Calculated properties

r2SCAN meta-GGA predicts that Al$_2$As$_3$Ga$_2$Sb [No. 42] has a computed band gap of 0.90 eV.
PBEsol+D3(BJ) predicts that Al$_2$AsIn$_3$P$_4$(11$\bar{2}$0) [No. 160] (6.1 Å slab) has an electron affinity of 4.72 eV.
DFT (PBEsol) predicts that the (010) surface of brookite TiO2 [Pbca] (13.8 Å film) has an ionization potential of 7.79 eV. When TiO2 (anatase, I41/amd) is measured, the ionisation energy is 7.3 eV (valence band maximum relative to vacuum).
r2SCAN meta-GGA gives the (0 0 1) face of Cu-Al compound CuAl$_4$ [No. 12] (11.9 Å slab) (remark: doubtful: it includes the strain energy of another functional's geometry) a surface energy of 1.05 J/m².
DFT (PBE) gives the (11$\bar{2}$0) face of zinc tin telluride ZnSnTe$_3$ [No. 160] (8.4 Å slab) (remark: doubtful: the gap is so narrow that the bands may be crossed or inverted) a computed band gap of 0.04 eV.
PBE0@PBE gives the (11-20) surface of Zn2PI [P3m1] (8.1 Å film) a computed band gap of 3.55 eV.
r2SCAN+rVV10 gives the lithium niobium bismuth oxide Li$_2$NbBiO$_6$ [No. 146] a volume of 11.6 Å³ per atom.
DFT (PBEsol) predicts that C40 vanadium disilicide(0001) (6.4 Å slab) has a density of states within about 0.2 eV of the Fermi level of 0.729 states/eV per atom, a spin polarisation near the Fermi level of -1.89 % and a largest spin moment on one atom of 1.070 μB.
r2SCAN+rVV10 predicts that an atomically thin sheet of magnesium lead oxide MgPbO$_2$ [No. 99] (1 layer thick) (remark: doubtful) has an electron affinity of 1.90 eV.
DFT (PBEsol) gives the platinum nickel silicide PtNiSi$_2$ [No. 26] a lattice constant a of 3.447 Å, a lattice constant b of 5.783 Å, a lattice constant c of 5.348 Å, a density of 9.655 g/cm³, a mean distance to the nearest neighbour of 2.318 Å and a shortest distance between two atoms of 2.296 Å.
r2SCAN+D3(BJ) predicts that an atomically thin sheet of aluminum monoselenide [No. 12] (1 layer thick) has a computed smallest direct gap of 3.037 eV.
DFT-LDA predicts that the (11-20) surface of wurtzite ZnTe [P63mc] (8.5 Å film) has an electron affinity of 3.38 eV. In experiments on ZnTe (zincblende, F-43m), the electron affinity is 3.53 eV.
DFT (PBE) gives trigonal dititanium carbide(11$\bar{2}$0) [No. 166] (7.6 Å slab) a work function of 3.09 eV.
MACE-MPA-0 (machine-learned potential) gives the Fe-Ni compound Fe$_2$Ni$_3$ [No. 12] a lowest optical phonon at the zone centre (negative if imaginary) of 145.0 cm⁻¹.
PBE0@PBE predicts that V$_{Al}^{0}$ (site 1 of 2) in zinc aluminum selenide [No. 82] (supercell of 35 atoms) (remark: doubtful) has a computed widest gap near the Fermi level of 1.920 eV. Measurements on ZnAl2Se4 (I-4) find a band gap of 3.52 eV (at 13 K, by optical spectroscopy, on a single crystal).
DFT (PBEsol) gives V$_{Mg}^{0}$ (next to 12 Cu, 2 Mg and 2 Pd) in Mg-Pd-Cu compound Mg$_3$PdCu$_8$ [No. 115] (24-atom host supercell, chemical potentials taken from the elemental phases) a formation energy of 2.33 eV.
PBE+D3(BJ) predicts that 2H-vanadium disulfide has a lattice constant a of 3.143 Å, a lattice constant c of 11.56 Å, a density of 3.864 g/cm³, a mean distance to the nearest neighbour of 2.345 Å and a mean spacing of the layers of 5.779 Å.
DFT-LDA predicts that the (110) surface of SiO2 [C2221] (12.9 Å film) has a mean distance to the nearest neighbour of 1.592 Å, a distance between the film's outermost nuclei of 10.45 Å and a shortest distance between two atoms of 1.536 Å.
PBE+D3(BJ) gives P$_{Se}$ (next to 3 Ta) in S$_2$Se$_2$TaW [No. 156] (substitution level 1/8) a density of states within about 0.4 eV of the Fermi level of 0.373 states/eV per atom.
r2SCAN meta-GGA predicts that Na$_{Zr}$ in hcp zirconium (substitution level 1/36) has a lattice constant a of 3.247 Å, a lattice constant c of 5.153 Å, a mean distance from the doped site to its 12 nearest neighbours of 3.238 Å and a change in volume per atom of 0.128 %.
rev-vdW-DF2 gives Se$_{Mo}^{0}$ in MoSeTe$_3$W [No. 156] (supercell of 24 atoms) a computed gap between filled and empty levels of 0.000 eV.
SevenNet-0+D3(BJ) (machine-learned potential) gives ordered Zr$_{0.5}$Ti$_{0.5}$O$_2$ [No. 12] a volume of 13.1 Å³ per atom.
r2SCAN meta-GGA gives the (1 1 0) face of Ru-Cu-Al compound Ru$_2$Cu$_3$Al$_5$ [No. 12] (4.0 Å slab) (remark: doubtful: it includes the strain energy of another functional's geometry) a surface energy of 1.94 J/m².
PW91 predicts that the Ta-Mo compound Ta$_2$Mo [No. 69] has a density of states within about 0.2 eV of the Fermi level of 0.918 states/eV per atom and a mean Fermi velocity of 5.473 10⁵ m/s.